Calculated properties

Zr$_6$CuTe$_2$(10$\bar{1}$0) surface (P$\bar{6}$2m) (13.1-Å-thick slab) was studied in HSE06 hybrid DFT, where its theoretical energy band gap equals 0.00 eV.

CaCu$_2$AsSb (P3m1) was studied in AM05, where its theoretical energy band gap equals 0.00 eV.

Within HSE06+D3(BJ), Nb2Sn3S7Se3 (Cm) is found to have a theoretical energy band gap of 0.32 eV.

Ni$_3$In(311) surface (Pm$\bar{3}$m) (4.4-Å-thick slab) was studied in HSE06 hybrid DFT, where its theoretical energy band gap equals 0.00 eV. Experiment gives bulk Ni3In (P63/mmc) a band gap of 0 eV (a metal, no gap).

Ir$_3$Ni(110) surface (P4/mmm) (3.8-Å-thick slab) was studied in HISS, where its theoretical energy band gap equals 0.00 eV.

Within HSE06 hybrid DFT, Ir$_2$CoZn(11$\bar{2}$0) surface (R3m) (5.4-Å-thick slab) is found to have a theoretical energy band gap of 0.00 eV.

Ir$_8$Rh(100) surface (I4/mmm) (12.2-Å-thick slab) was studied in HSE06 hybrid DFT, where its theoretical energy band gap equals 0.00 eV.

Within DFT-LDA, a 2D sheet of SnZrO$_3$ (R$\bar{3}$) (number of layers: 2) is found to have a theoretical energy band gap of 2.30 eV.